DFT results

Task: estimate the DFT (r2SCAN) result for the Ag_i defect in w-aluminium nitride.
Answer: volume that one added Ag atom takes up 21.2 Å³ and change of the cell's net moment with one Ag atom added 0.00 μB

Task: estimate the DFT (r2SCAN) result for ScNbO4 (Cmc21).
Answer: energy of formation -3.22 eV per atom

Task: estimate the r2SCAN+U result for a neutral V vacancy in VO (Pmmn) (V-rich).
Answer: defect formation energy 0.95 eV

Q: What does DFT (r2SCAN) give for Ti4NbNi4P4 (I4/m, no. 87)?
A: The shear modulus is 110 GPa and the Young's modulus is 279 GPa.

Q: What does r2SCAN+rVV10 give for Sc3Si5 (P-62m, no. 189)?
A: The net moment is 0.00 μB per atom.

Q: What does DFT (r2SCAN) give for Cu5Ge2Se7 (C2, no. 5)?
A: The volume is 21.3 Å³ per atom.

Q: What does r2SCAN+rVV10 give for the Ag2GeSeS2 (010) surface (Imm2, no. 44)?
A: The surface energy is 0.39 J/m².

Measurements on Al4SiC4 (hexagonal, P63mc) find a density of 3.03 g/cm³.
Task: estimate the DFT (r2SCAN) result for Al4SiC4 (Pnma).
Answer: density 3.05 g/cm³, energy above competing phases 33 meV/atom and cohesive energy 5.71 eV/atom

Q: What does DFT (r2SCAN) give for the Ni6AlSi (112) surface (P4/mmm, no. 123)?
A: The adsorption energy of O by r2SCAN is -0.465 eV.

Task: estimate the DFT (r2SCAN) result for the Pt2B (10-10) surface (P63/mmc, no. 194).
Answer: surface energy 1.21 J/m²

In the lab, Cu2ZnSnS4 (I-4) shows a volume of 20.02 Å³/atom (293 K, diffraction).
Task: estimate the r2SCAN+rVV10 result for copper zinc tin sulphide (I-42m, no. 121).
Answer: volume 19.6 Å³ per atom

Task: estimate the rev-vdW-DF2 result for Ge3TeSe2 (P3m1, no. 156).
Answer: density 5.69 g/cm³ and energy above competing phases 8 meV/atom

Task: estimate the DFT (r2SCAN) result for Y3C2 (P-3m1, no. 164).
Answer: volume 21.3 Å³ per atom

Q: What does r2SCAN+rVV10 give for MgBeSn2As4 (I-4, no. 82)?
A: The elongation of the equilibrium shape is 1.06, the flatness of the equilibrium shape is 1, the share of the equilibrium shape on its main form of face is 34 %, the mean surface energy of the equilibrium shape is 0.88 J/m², the formation energy of a 5 nm particle is -0.138 eV per atom and the sphericity of the equilibrium shape is 0.96.

Q: What does vdW-DF-cx give for the (0001) surface of 1T-Ta2CS2 (P-3m1)?
A: The work function is 5.51 eV.

Task: estimate the r2SCAN+rVV10 result for Sr4Cu2O7 (P21/c, no. 14).
Answer: bulk modulus 110 GPa

Q: What does hybrid DFT (HSE06) give for Sr3SnH2 (Cmcm)?
A: The calculated least direct gap is 0.57 eV, the density is 3.92 g/cm³ and the energy above competing phases is -1 meV/atom.

Q: What does DFT (r2SCAN) give for the (111) surface of Ni5InAl2 (Cmmm) (no spin)?
A: The surface energy is 1.79 J/m².

Task: estimate the DFT (r2SCAN) result for the In2Te (11-20) surface (P-3m1, no. 164) (remark: on (11−20), next to In).
Answer: barrier to splitting gaseous H2 in r2SCAN 1.177 eV, transition-state energy for splitting H2 in r2SCAN 1.18 eV and energy of H2's fragments side by side in r2SCAN 0.75 eV

Task: estimate the DFT (r2SCAN) result for Mn6GaGe (P-6m2, no. 187).
Answer: mean energy of a set of vacancies 1.00 eV

Q: What does hybrid DFT (HSE06) give for InTeSe (P21/c, no. 14)?
A: The calculated band gap is 1.35 eV.

In experiments on Ca2SiO4 (β, P21/c), the density is 3.2 g/cm³.
Q: What does hybrid DFT (HSE06) give for Ca2SiO4 (Fd-3m)?
A: The calculated least direct gap is 4.42 eV and the density is 3.37 g/cm³.

Task: estimate the DFT (r2SCAN) result for CrV15Si8O56 (P1, no. 1).
Answer: density 2.98 g/cm³, energy above competing phases 70 meV/atom and cohesive energy 5.92 eV/atom

Task: estimate the DFT (r2SCAN) result for Cu2BeGeTe4 (I-4).
Answer: volume 25.6 Å³ per atom